## indium gallium nitride (InGa2N3) [#119]
AM05 results
volume per atom: 12.9 A^3/atom

## intermetallic LaSnPb2 [#123]
GGA-PBE results
volume per atom: 29.8 A^3/atom

## γ-TiAl [#123], pressure: 4 GPa
GGA-PBEsol results
volume per atom: 15.3 A^3/atom

## scandium indium nitride (ScInN2) [#166]
revPBE results
volume per atom: 12.4 A^3/atom

## InAuPdAg [P3m1]
GGA-PBE results
volume per atom: 21.3 A^3/atom

## silver titanium sulfide (AgTiS2) [#164]
PET-MAD-S 1.6 (machine-learned potential) results
volume per atom: 17.5 A^3/atom

## lanthanum ruthenium silicide (LaRu2Si2) [#69]
LDA results
volume per atom: 17.0 A^3/atom

## fluorite-type CuAl2
PET-OMAD-S (machine-learned potential) results
volume per atom: 15.7 A^3/atom
lab value: CuAl2 (I4/mcm): volume = 14.96 Å³/atom (diffraction)

## hcp Y [#194], pressure: 2 GPa
MEAM (force field) results
volume per atom: 31.8 A^3/atom
lab value: Y (P63/mmc) at ambient pressure: volume = 33.79 Å³/atom (diffraction)

## CuAu-ordered GaAlAs2 [#115], (110) plane strained biaxially by +2.4%
PET-MAD-S 1.6 (machine-learned potential) results
volume per atom: 23.4 A^3/atom

## NaNCO [#160], (0001) plane strained biaxially by +0.5%
LDA results
volume per atom: 13.1 A^3/atom
lab value: unstrained NaNCO (R3m): volume = 13.93 Å³/atom (diffraction)

## alpha-quartz SiO2 [P3121]
Tersoff (force field) results
volume per atom: 13.7 A^3/atom
lab value: volume = 12.58 Å³/atom (diffraction)

## beta-Sn, (001) plane strained biaxially by -0.8%
GFN1-xTB (tight binding) results
volume per atom: 21.9 A^3/atom
lab value: unstrained Sn (I41/amd): volume = 27.05 Å³/atom (diffraction)

## 3C-SiC
GGA-PBE results
volume per atom: 10.5 A^3/atom
lab value: volume = 10.35 Å³/atom (diffraction)

## ScAg4 [I4/m]
vdW-DF-C09 results
volume per atom: 17.3 A^3/atom
lab value: volume = 17.58 Å³/atom (diffraction)

## wurtzite CdS [#186]
r²SCAN results
volume per atom: 25.3 A^3/atom
lab value: volume = 25.12 Å³/atom (diffraction)